Calculated properties

GGA-PBEsol gives HfO₈Zr₃ (P1, No. 1) an average volume per atom of 11 Å^3/atom.

HISS predicts that InGe (P4/mmm) has an average volume per atom of 22 Å^3/atom.

r²SCAN gives AgIn₂LiSSe₃ (P1, No. 1) an average volume per atom of 26 Å^3/atom.

r²SCAN-L predicts that Ta2ZrSi3C6 (P3m1) has an average volume per atom of 13 Å^3/atom.

GGA-PBEsol gives AgAu₅NbS₈Ta (P-4m2, No. 115) an average volume per atom of 25 Å^3/atom.

SevenNet-0 (machine-learned potential) predicts that Al₃CaFe₂ (P4/mmm, No. 123) has an average volume per atom of 15 Å^3/atom.

GGA-PBEsol predicts that Cd₃MgSe₂Te₂ (Amm2, No. 38) has an average volume per atom of 31 Å^3/atom.

GGA-PBEsol predicts that Ba₃SSe₃Sr (Pmmm, No. 47) has an average volume per atom of 33 Å^3/atom.

r²SCAN+D3(BJ)-ATM gives Ag₃Cs₄CuPo₄ (I-42m, No. 121) an average volume per atom of 37 Å^3/atom.

HSE06 gives CrNi₅ (Cmmm, No. 65) (remark: doubtful) an average volume per atom of 12 Å^3/atom.

GGA-PBEsol predicts that NbTa₂ (I4/mmm, No. 139) has an average volume per atom of 18 Å^3/atom.

HISS+SOC gives La2CoNiSe6 (R-3) an average volume per atom of 22 Å^3/atom.

PBEsol+D3(BJ) predicts that BaO₈Sb₂Zr (P-3m1, No. 164) has an average volume per atom of 17 Å^3/atom.

HSE06 predicts that AuBiSn (P3m1, No. 156) has an average volume per atom of 27 Å^3/atom.

r²SCAN predicts that Ca₃Ga₂SrZn₆ (R3m, No. 160) has an average volume per atom of 20 Å^3/atom.

HISS+SOC gives Pd₂Si₂TaTi (Amm2, No. 38) an average volume per atom of 15 Å^3/atom.

r²SCAN+rVV10 gives B2 HfNi an average volume per atom of 16 Å^3/atom.

LDA predicts that InO (I4/mmm, No. 139) (under biaxial strain of +2% in the (001) plane) has an average volume per atom of 18 Å^3/atom.

r²SCAN-L gives AuCa (Cmcm, No. 63) an average volume per atom of 25 Å^3/atom.

r²SCAN-L gives AlIn₂N₃ (I-4m2, No. 119) (under biaxial strain of +1.5% in the (001) plane) an average volume per atom of 14 Å^3/atom.

vdW-DF3-opt2 predicts that HfPt2Cu (I4/mmm) has an average volume per atom of 15 Å^3/atom.

r²SCAN predicts that MgO₆SiY₂ (I4/m, No. 87) has an average volume per atom of 10 Å^3/atom.

SG4 gives BiGaSeTe (Cm, No. 8) an average volume per atom of 27 Å^3/atom.

GGA-PBEsol predicts that I₂LiRb (Cmcm, No. 63) has an average volume per atom of 38 Å^3/atom.

HISS predicts that Co₂HfSi₂ (I4/mmm, No. 139) (under biaxial strain of +2% in the (110) plane) has an average volume per atom of 13 Å^3/atom.

GGA-PBEsol predicts that LaPdZnGe2 (I-4m2) (+2% biaxial strain in the (110) plane) has an average volume per atom of 19 Å^3/atom.

SevenNet-0 (machine-learned potential) predicts that Zr2PtH2 (I4/mmm) has an average volume per atom of 13 Å^3/atom.

OFR2 gives TiAgGa2 (P4/mmm) an average volume per atom of 16 Å^3/atom.

r²SCAN gives CdO (Fm-3m, No. 225) (under biaxial strain of -1.2% in the (001) plane) an average volume per atom of 13 Å^3/atom. In the lab, unstrained CdO (Fm-3m) shows a volume of 12.95 Å³/atom (diffraction).

GGA-PBEsol predicts that Ta2NbV3Mn6 (Cmmm) (+2% biaxial strain in the (010) plane) has an average volume per atom of 13 Å^3/atom.

vdW-DF-C09 gives rocksaline MgMoN₂ ([0001] axis strained uniaxially by -1%) an average volume per atom of 10 Å^3/atom. Experiment gives unstrained MgMoN2 (P63/mmc) a volume of 9.68 Å³/atom (298 K, diffraction).

HSE06 predicts that Nb₂PdSi₂ (Immm, No. 71) ([100] axis strained uniaxially by +0.75%) has an average volume per atom of 15 Å^3/atom.